DFT results

Formula; Symmetry; Case; Functional; Remark; Calculated minimum vertical band gap [eV]; observed
C2 Cd1 O6 Zn1; R-3; -; HSE06@PBE; -; 6.062; -
O1 Pb1; Pmn21; (010) plane strained biaxially by +0.75%; HSE06@PBE; -; 2.708; unstrained O1 Pb1 (P4/nmm): smallest direct gap 2.84 eV (300 K, optical absorption)
Ga1 In1 S1 Se1; P-6m2; under an applied pressure of 6 GPa; r²SCAN+rVV10; -; 1.333; -
InGaS2; P-6m2; -; HSEsol; -; 1.756; -
ZrHf3O8; P2/m; on the lattice of ZrTi3O8; GGA-PBE; -; 4.141; -
N8 Si6 Sr1; Imm2; -4.5% uniaxial strain parallel to [001]; GGA-PBEsol; -; 3.647; -
3C-SiC; -; under an applied pressure of 7.5 GPa; revPBE; -; 4.575; SiC (3C, F-43m) at ambient pressure: smallest direct gap 6.0 eV (298 K)
Al1 Ga1 In4 N6; Cm; -2% uniaxial strain parallel to [001]; HSE06@PBE; -; 1.430; -
Li2 Nb1 O6 Ta1; R3; under an applied pressure of 4 GPa; HSE06@PBE; -; 5.687; -
ordered Al0.75Sc0.25N; P-43m; -; B3LYP; -; 5.454; -
HfSnSi4Ge6; C222; -; HSEsol; doubtful: the step to a band edge, which was taken from another method's bands, may not hold here; 0.699; -
Zn2SSe; P3m1; -2.25% uniaxial strain along [0001]; GW (G0W0 from PBEsol); -; 2.726; -
Br6 K2 Se1; Fm-3m; -; GGA-PBEsol; -; 1.906; -
tetragonal BaTiO3; P4mm; (001) plane strained biaxially by -1%; HSE06; -; 3.798; unstrained BaTiO3 (tetragonal, P4mm): smallest direct gap 3.13 eV (single crystal, 298 K, from k^2 extrapolation, optical absorption edge)
α-Bi2SeO5; Aem2; +1.6% biaxial strain in the (001) plane; PBE0; doubtful: the step to a band edge, which was taken from another method's bands, may not hold here; 4.851; -
A-type Y2O3; P-3m1; -; PBE0; -; 6.622; Y2O3 (Ia-3): band gap 5.7 eV